Calculated properties

With DFT (r2SCAN), we obtain for tetragonal ordered SrS0.25Se0.75 (P4/mmm) a hole effective mass mh* harmonically averaged over directions of 0.492 m_e.
With rSCAN, we obtain for cubic CoNiAs (F-43m) a density of states within about 0.2 eV of the Fermi energy of 0.746 states/eV per atom and a Fermi velocity averaged over the Fermi surface of 3.142 10⁵ m/s.
With PBEsol+DMFT, we obtain for cubic TiCo (Pm-3m) (+2% biaxial strain in the (110) plane, other dimensions held) a long-time d-shell moment in the paramagnet (maximum over sites) of 0.461 Bohr magnetons, an instantaneous d-shell moment (maximum over sites) of 1.625 Bohr magnetons and a mass enhancement m*/m of 1.660.
Calculations on TiRu4NiAl2 (R-3m) with optB88-vdW (remark: doubtful: it includes the strain energy of another functional's geometry) yield a formation energy from the elements of -0.50 eV atom⁻¹.
Calculations on orthorhombic VCu5 (Cmmm) with MACE-MPA-0 (machine-learned potential) yield an average volume per atom of 12.5 A^3/atom.
With sX-LDA, we obtain for monoclinic Zr3Nb2Se10 (C2/m) a calculated band gap Eg of 0.00 eV.
Calculations on tetragonal Fe4N3 (I4/mmm) with DFT-PBEsol (remark: doubtful) yield a formation energy from the elements of -0.04 eV atom⁻¹.
In the lab, C4H5BrClN3 (P-1) at ambient pressure shows a volume of 11.97 Å³/atom (158 K, diffraction). With r²SCAN+rVV10, we obtain for triclinic C4H5BrClN3 (P-1) (at 0.5 GPa) an average volume per atom of 11.3 A^3/atom.
With BEEF-vdW, we obtain for orthorhombic Ag10Au2In3Bi (Pmmm) (remark: doubtful: it includes the strain energy of another functional's geometry) a formation energy from the elements of 0.01 eV atom⁻¹.
Calculations on monoclinic ordered Zr0.5Ti0.5Se2 (P2/m) (-3% biaxial strain in the (001) plane, other dimensions held) with HSE06+D3(BJ) yield a density of states within about 0.2 eV of the Fermi energy of 0.098 states/eV per atom, an E_strain of 15.36 meV/atom and a mean in-plane stress (negative in compression) of -3.970 GPa.
Calculations on tetragonal TiPt2Al5 (I4/mmm) with DFT (r2SCAN) yield a c33 of 245.2 GPa, a c44 of 83.24 GPa, a VRH Poisson's ratio of 0.264, a longitudinal sound velocity vl (polycrystalline) of 5.522 km/s, a polycrystalline transverse sound velocity of 3.129 km/s and a Debye temperature from elastic constants of 418.9 K.
Experiment gives ZnS (phase not stated) a hole mass of 0.59 m_e. With mBJ, we obtain for ZnS (Cmcm) a hole effective mass mh* harmonically averaged over directions of 0.506 m_e.
Calculations on Pb3CdS4 (P-43m) with GW (G0W0 from HSE06) yield a strong optical absorption onset E_onset at 10 μm⁻¹ of 2.820 eV, a R(589 nm) of 21.93 %, a n at 589 nm of 2.762, an extinction coefficient k at 589 nm of 0.000, a n at 193 nm of 1.448 and an extinction coefficient k at 193 nm of 2.227.
Calculations on tetragonal Ca2MgPt4Ge3 (P-4m2) (-2% biaxial strain in the (110) plane) with DFT (r2SCAN) yield a density of states within about 0.2 eV of the Fermi energy of 0.469 states/eV per atom and a mean in-plane stress (negative in compression) of -0.432 GPa.
Calculations on orthorhombic PdNi2B (Cmcm) (+0.5% biaxial strain in the (001) plane) with WC yield a density of states within about 0.2 eV of the Fermi energy of 0.650 states/eV per atom.
With DFT-PBEsol, we obtain for orthorhombic Ni2Co3Ga (Cmmm) a calculated band gap Eg of 0.00 eV.
With DFT (r2SCAN), we obtain for tetragonal HfRu2Cu (P4/mmm) (at 8 GPa) a calculated band gap Eg of 0.00 eV.
In the lab, MgSiO3 (enstatite, Pbca) shows a band gap of 8.8 eV (300 K, normal-incidence specular reflectance). Calculations on MgSiO3 post-perovskite (Cmcm) with DD-RSH-CAM yield a calculated band gap Eg of 9.04 eV.
Calculations on monoclinic SrP3 (C2/m) with WC yield an average volume per atom of 21.4 A^3/atom.
Calculations on a two-dimensional (2D) nanosheet of TiTe2 with DFT (LDA) yield a lowest zone-center optical phonon frequency (negative if imaginary) of 97.13 cm^-1.
Calculations on rhombohedral V6NO (R-3) with DFT (r2SCAN) (remark: doubtful: the cell is unstable against strain in DFT) yield a c11 of -325.4 GPa, a c12 of 848.5 GPa, a c13 of 164.5 GPa, a c33 of 382.2 GPa and a c44 of -670.8 GPa.
In the lab, C26H12S8 (P-1) shows a volume of 12.85 Å³/atom (113 K, diffraction). With SevenNet-l3i5+D3(BJ) (machine-learned potential), we obtain for triclinic C26H12S8 (P-1) an average volume per atom of 12.7 A^3/atom.
With SevenNet-0 (machine-learned potential), we obtain for monoclinic Pd3Sn4 (C2/m) (remark: without LO-TO splitting) an ω_max(Γ) of 165 cm^-1.
In the lab, unstrained SiC (phase not stated) shows an electron mass of 0.6 m_e. Calculations on trigonal SiC (P3m1) (-2% biaxial strain in the (11-20) plane) with hybrid DFT (HSE06) yield an electron effective mass of 0.35 m_e.
With DFT-PBEsol, we obtain for monoclinic GaAsO4 (P2_1/c) a lowest zone-center optical phonon frequency (negative if imaginary) of 127.8 cm^-1.
Calculations on tetragonal Ti3Fe2Pd (P4/mmm) (+1% biaxial strain in the (001) plane) with SG4 yield a density of states within about 0.2 eV of the Fermi energy of 0.760 states/eV per atom, an E_strain of 2.423 meV/atom and a mean in-plane stress (negative in compression) of 2.575 GPa.
With SevenNet-0 (machine-learned potential), we obtain for MnFe6Ge (P-6m2) a formation energy from the elements of -0.05 eV atom⁻¹.
Calculations on SrCaPb2Te4 (Imma) with DFT (r2SCAN) yield an average volume per atom of 35.3 A^3/atom.
With EAM (force field), we obtain for orthorhombic FePt3Ni4 (Immm) a bulk modulus B of 202 GPa.
With DFT-PBEsol, we obtain for orthorhombic Cu2HgSnS4 (Aem2) a density of states within about 0.4 eV of the Fermi energy of 0.254 states/eV per atom and a configurational energy (I-42m ordering taken as zero) of 62.32 meV/atom.
Calculations on monoclinic Ba2Bi2O7 (C2/m) with DFT (r2SCAN) yield an average volume per atom of 21.7 A^3/atom.
Calculations on Co3Cu (P-6m2) (+0.8% biaxial strain in the (0001) plane) with DFT-PBEsol yield a magnetic moment per atom of 1.16 μB/atom.